Simulation summary

fcc silver
functional: GGA-PBEsol
mean atomic volume: 16.6 Å^3/atom
experiment: volume 17.06 Å³/atom (diffraction)

Sc5In2N7 (C2/m)
functional: GGA-PBE
mean atomic volume: 12.0 Å^3/atom